Simulation summary

Formula	Space group	System	Method	Remark	Result	observed
rhombohedral In₇P₄Sb₃	#160	-	r2SCAN	without LO-TO splitting	top optical phonon 315 cm-1	-
trigonal tantalum titanium nitride TaTiN₂	#150	same cell size and shape as TaMoN₂	r2SCAN	-	resistivity from phonons at 300 K (in the basal plane) 49.95 μΩ cm; resistivity from phonons at 300 K (along c) 47.58 μΩ cm; electron-phonon coupling constant λ 0.422; electrons' mean free path at 300 K 5.046 nm	-
cubic niobium tungsten oxide Nb₃WO₈	#221	+1.6% [111] uniaxial strain	vdW-DF-cx	-	volume 10 Å³/atom	-
orthorhombic ordered Ge₀.₅Si₀.₅O₂	#65	-	r2SCAN	-	volume 9 Å³/atom	-
tetragonal chromium aluminum silicide Cr₅Al₄Si	#123	-	PBEsol	-	lowest optical phonon at the zone centre (negative if imaginary) 104.8 cm⁻¹	-
orthorhombic iridium tungsten oxide Ir₃WO₈	#71	-	PBEsol	without LO-TO splitting	top optical phonon 775 cm-1	-
orthorhombic TaRuNiCu intermetallic	#47	(001) plane strained biaxially by -2.4%	LDA	-	density of states within about 0.2 eV of the Fermi level 0.167 states/eV per atom; mean Fermi velocity 4.521 10⁵ m/s; energy relative to the unstrained cell 22.89 meV/atom; mean in-plane stress, positive in tension -12.47 GPa	-
L12 Pt₃Ni	-	-	r2SCAN+rVV10	doubtful: the run may have ended in a false, metastable or unconverged electronic or spin state	net moment 0.4 μB/atom	-
hexagonal titanium rhodium carbide Ti₂RhC	#194	same cell size and shape as V₂RhC	HSE06	-	density of states within about 0.2 eV of the Fermi level 0.295 states/eV per atom	-
Ir2Zn3	P-3m1	-	LAK	doubtful	density of states within about 0.2 eV of the Fermi level 0.535 states/eV per atom	-
ZnAu2Al	P63/mmc	-	HISS+SOC	-	calculated band gap 0.0 eV	-
PbSnZn2Te4	C2/m	-	r2SCAN+SOC	doubtful: it includes the strain energy of another functional's geometry	energy of formation -0.3 eV/atom	-
KNaTeBr4Cl2	C2	-	r2SCAN	-	density 3.080 g/cm³; mean distance to the nearest neighbour 2.724 Å; lattice constant a 7.197 Å; lattice constant b 12.51 Å; lattice constant c 6.950 Å; β of the conventional cell 91.06 °	-
Ta2Ag	I4/mmm	-	BEEF-vdW	-	lowest optical phonon at the zone centre (negative if imaginary) 82.56 cm⁻¹	-
cubic Mn₂FeGa	-	-	PBEsol	doubtful	energy of formation -0.1 eV/atom	-
CdZnSi2SbP3	P1	at 6 GPa	MACE-MPA-0 (machine-learned potential)	-	volume 21 Å³/atom	-
PdNiSn4	P4/mmm	-	HSE06	-	calculated band gap 0.0 eV	-
monoclinic SnPbCd₂SeTe₃	#6	-	r2SCAN+rVV10	-	energy of formation -0.4 eV/atom	-
orthorhombic ordered PbSe₀.₅Te₀.₅	#59	-	SevenNet-l3i5 (machine-learned potential)	-	volume 33 Å³/atom	-
CuBC4N4	P-43m	-3% uniaxial strain along [001]	PBEsol	-	energy relative to the unstrained cell 0.614 meV/atom; uniaxial stress, positive in tension -0.408 GPa	-
monoclinic cesium palladium bromide CsPdBr₃	#12	biaxially strained by +4.5% in the (100) plane, cell otherwise fixed	r2SCAN	-	mean distance to the nearest neighbour 2.694 Å; shortest distance from Br to its first shell of neighbours 2.437 Å; longest distance from Br to its first shell of neighbours 2.469 Å	-
rhombohedral In₃GaPSb₃	#160	-	PBEsol	-	lowest optical phonon at the zone centre (negative if imaginary) 27.91 cm⁻¹	-
damiaoite (PtIn₂)	-	-	PBEsol	-	volume 22 Å³/atom	volume = 21.48 Å³/atom (diffraction)
AlSiCN	P3m1	-2.4% uniaxial strain along [11-20]	r2SCAN	-	lattice constant a 3.084 Å; lattice constant c 5.035 Å; density 3.297 g/cm³; mean distance to the nearest neighbour 1.837 Å; shortest distance from Al to its first shell of neighbours 1.884 Å; longest distance from Al to its first shell of neighbours 1.998 Å	-